Simulation summary

Calculations on Ni₅Ge in C2/m with PBEsol yield a formation energy of -0.2 eV/atom.

With r2SCAN, we obtain for Ti₂HfC in P6₃/mmc a volume of 15 Å³/atom.

With r2SCAN, we obtain for Ca₃La₆BC₂Sn₃ in C2/m a volume of 28 Å³/atom.

Calculations on Cu2HgSiSe4 in I-42m with PBEsol (remark: without LO-TO splitting) yield a highest zone-center phonon frequency of 399 cm-1.

With HSE06, we obtain for SiGe4 in R-3m (+1% biaxial strain in the (11-20) plane) a volume of 23 Å³/atom.

With r2SCAN, we obtain for In₄Al₃P₄As₃ in R3m (P = 0.5 GPa) a volume of 24 Å³/atom.

With LDA, we obtain for CsReCl₆ in R3̄m a density of states within about 0.2 eV of the Fermi level of 0.659 states/eV per atom, a spin polarisation near the Fermi level of 95.10 % and a largest spin moment on one atom of 1.441 μB.

With PBEsol, we obtain for Tl₂GeClBr₃ in Immm a computed band gap of 0.9 eV.

Calculations on PbSnMgTe₃ in C2/m (57% unlike-species pairs, C2 ordering) with rVV10 yield a hole mass (harmonic mean over directions) of 0.132 m_e.

Calculations on PdPtZnTe₆ in P312 with r2SCAN yield a density of states within about 0.2 eV of the Fermi level of 0.453 states/eV per atom.

Calculations on CaZn₅As₄ in P3̄m1 with r2SCAN yield a volume of 20 Å³/atom.

With r2SCAN, we obtain for BaMgF₄ in Cmcm (+3% strain along [010], no Poisson relaxation) (remark: doubtful: two programs disagree under PBEsol) a hole mass (harmonic mean over directions) of 7.400 m_e.

Calculations on Mg₃Dy in Fm3̄m with MACE-MPA-0 (machine-learned potential) (remark: not the ground state) yield a formation energy of -0.1 eV/atom.

Calculations on BaC₂ in C2/c with TASK yield a computed smallest direct gap of 3.214 eV.

With r2SCAN, we obtain for Li5Ge in R32 a density of states within about 0.2 eV of the Fermi level of 0.314 states/eV per atom.

With PBEsol+SOC, we obtain for Mn2RuGaN in P4/mmm a net magnetic moment of 0.9 μB/atom.

With PBEsol, we obtain for MgScPt4Ga2 in Amm2 (on the lattice of MgScPt4Si2) a density of states within about 0.2 eV of the Fermi level of 0.332 states/eV per atom.

With HSE06, we obtain for Lu₄FeZn₃ in P4/mmm a formation energy of -0.1 eV/atom.

With PET-OMat-S (machine-learned potential), we obtain for TaCo₃B₂ in P6/mmm a volume of 10 Å³/atom.

Calculations on Sr₂RhFeGe₂ in P4̄m2 with r2SCAN yield a density of states within about 0.2 eV of the Fermi level of 0.668 states/eV per atom.

With HSE06+BSE, we obtain for CaAl2SiO6 in Cc a refractive index at 589 nm with excitons of 1.774. Measurements on CaAl2SiO6 (clinopyroxene, C2/c) find a refractive index of 1.735 (at 589 nm, greatest principal value).

With HSE06, we obtain for HgInGa₄S₈ in P4̄2m (constrained to the HgInGa₄Se₈ lattice) a computed band gap of 0.0 eV.

Calculations on Sn₅S₂Se₈ in C2/m with AK13 yield a computed band gap of 1.4 eV. Experimentally, SnS0.4Se1.6 (alloy, P-3m1) has a band gap of 1.41 eV (300 K, piezoreflectance).

Calculations on Hf₂O₃ in C2/m with HSE06 yield a density of states within about 0.2 eV of the Fermi level of 0.256 states/eV per atom.